First-principles data

* B2 MgY in Pm-3m: rev-vdW-DF2 compression modulus 41 GPa [measured: bulk modulus = 42 GPa (Voigt average from measured stiffnesses)]
* BiISe in Pnma, at the r2SCAN+rVV10 geometry: evGW0 calculated band gap 2.42 eV [measured: optical gap = 1.28 eV (optical absorption)]
* AgSbO3 in Fd-3m: rVV10 ΔEf -1.06 eV per atom
* CaC2-type KO2: r2SCAN volume per atom 17.0 A^3/atom [measured: volume = 18.16 Å³/atom (diffraction)]
* ferroelectric LiNbO3 in R3c: LAK calculated band gap 4.20 eV [measured: band gap = 4.0 eV (approximate)]
* anatase O2Ti: HSEsol ΔEf -3.30 eV per atom [measured: formation enthalpy = -939.7 kJ/mol (anatase, 298 K)]
* Bi4Ge3O12 in I-43d, on the r2SCAN structure: evGW0 calculated lowest direct bandgap 5.87 eV [measured: band gap = 4.1 eV (eulytite, 298 K, approximate value)]
* Ba2ClCsS4Sn in P21/c: optB86b-vdW ΔEf -1.71 eV per atom